Simulation summary

Q: What does SevenNet-l3i5+D3(BJ) (machine-learned potential) give for YAlO3 (Imma, no. 74)?
A: The atomic volume is 10.2 A^3/atom.
In experiments on YAlO3 (P63/mmc), the volume is 12.34 Å³/atom (diffraction).

Task: estimate the r²SCAN result for substitutional S on the C site in Hf2TiCN2 (P3m1, no. 156) (on 1 of 4 sublattice sites).
Answer: a-axis length 3.213 Å, cell parameter along the c axis 7.767 Å, average bond length at the dopant site (6 nearest neighbors) 2.411 Å and volumetric strain based on volume per atom 3.407 %

Q: What does r²SCAN+D3(BJ)-ATM give for a neutral Mo vacancy in A15 Mo3Os (Pm-3n) (32-atom cell)?
A: The DOS near E_F (about ±0.4 eV) is 0.883 states/eV per atom.

Q: What does vdW-DF2 give for a two-dimensional (2D) nanosheet of CrBr3 (R-3, no. 148) (2-layer stack)?
A: The largest local spin magnetic moment μ_spin is 3.165 μ_B.

Task: estimate the SevenNet-0 (machine-learned potential) result for a (0 1 0) slab of Sc2In2AlN5 (Imm2, no. 44) (6.8 Å thick film).
Answer: specific surface energy 0.75 J m-2

Task: estimate the PET-OMAD-S (machine-learned potential) result for a (0001) slab of dhcp Al (11.8 Å thick film).
Answer: specific surface energy 0.97 J m-2
As measured, Al (fcc, Fm-3m) has a mean surface energy of 1.1 J/m².

Q: What does GGA-PBEsol give for ScN (I4/mmm) (under +1.6% of biaxial strain in the (001) plane)?
A: The a-axis length is 3.213 Å and the cell parameter along the c axis is 4.427 Å.

Task: estimate the optB88-vdW result for a (0 1 0) slab of TiPdSi2 (Pmc21, no. 26) (14.3 Å thick film).
Answer: workfunction 4.68 eV

Q: What does GGA-PBEsol give for a neutral Be interstitial in Be4TeSe3 (P-43m, no. 215) (supercell size: 32 atoms)?
A: The theoretical largest E_g near the Fermi energy is 0.602 eV and the theoretical highest occupied to lowest unoccupied eigenvalue gap is 0.602 eV.

Q: What does LDA give for a (11-20) slab of wurtzite InSb (P63mc, no. 186) (9.2 Å thick film)?
A: The electron affinity (EA) is 3.93 eV.
As measured, InSb (F-43m) has an electron affinity of 4.59 eV (300 K).

Q: What does GGA-PBE give for BaSrTi2O6 (I4mm, no. 107)?
A: The theoretical largest E_g near the Fermi energy is 1.858 eV and the theoretical highest occupied to lowest unoccupied eigenvalue gap is 1.858 eV.
Experiment gives Ba0.5Sr0.5TiO3 (alloy, Pm-3m) an optical gap of 3.05 eV (film, spin-coated at 5500 rpm on Si, annealed at 850 C, Tauc plot from reflectance).

Task: estimate the GGA-PBEsol result for ZrTi3O8 (C222, no. 21).
Answer: a-axis length 5.408 Å, lattice parameter b 9.877 Å and cell parameter along the c axis 5.416 Å

Q: What does LDA give for substitutional Sn on the Al site in Al2Cu (P-3m1, no. 164) (biaxially strained by +2% in the (0001) plane ({111} in cubic notation), substituted fraction 1/18) (remark: doubtful: it includes the strain energy of another functional's geometry)?
A: The energy of substitution is 0.56 eV.

Task: estimate the GGA-PBEsol result for a (1 1 0) slab of fluorite-type LaH2 (Fm-3m, no. 225) (7.9 Å thick film).
Answer: workfunction 1.90 eV

Q: What does PBE+D3(BJ) give for a neutral Ga monovacancy in InGaSSe (P-6m2, no. 187) (supercell size: 32 atoms) (remark: doubtful)?
A: The net spin magnetisation per cell is 0.330 μ_B and the largest local spin magnetic moment μ_spin is 0.021 μ_B.

Task: estimate the r²SCAN result for the (11-20) surface of CdZnO2 (P3m1) (10.1 Å film).
Answer: valence band maximum below the vacuum level 5.76 eV

Task: estimate the GGA-PBE result for GeSi5 (Imm2, no. 44).
Answer: a-axis length 3.903 Å, lattice parameter b 11.71 Å and cell parameter along the c axis 5.519 Å

Task: estimate the GGA-PBE result for Ti3WCN (Imm2, no. 44).
Answer: DOS near E_F (about ±0.4 eV) 0.509 states/eV per atom

Q: What does GGA-PBE give for substitutional Sb on the Se site (site 3 of 3) in Cd4Se3Te (P3m1, no. 156) (x_Sb = 8.33%) (remark: doubtful: the moment doesn't fit the electron count, so bands are partly filled on this k-mesh)?
A: The net spin magnetisation per cell is 0.557 μ_B and the largest local spin magnetic moment μ_spin is 0.112 μ_B.

Q: What does GGA-PBE give for a (0 1 0) slab of Cd3ZnSe2Te2 (Cm, no. 8) (6.6 Å thick film)?
A: The valence band maximum below the vacuum level is 5.44 eV.

Task: estimate the LDA result for a two-dimensional (2D) nanosheet of PbGeS2.
Answer: electron affinity (EA) 3.18 eV

Task: estimate the PBE+D3(BJ) result for Te5Se (C2, no. 5).
Answer: atomic volume 30.8 A^3/atom

Task: estimate the GGA-PBE result for the (11-20) surface of CrMnTe2 (P-3m1) (6.3 Å film).
Answer: total magnetic moment per atom 1.91 μB/atom

Q: What does GGA-PBEsol give for NaLi6Sc (R-3m, no. 166)?
A: The atomic volume is 22.2 A^3/atom.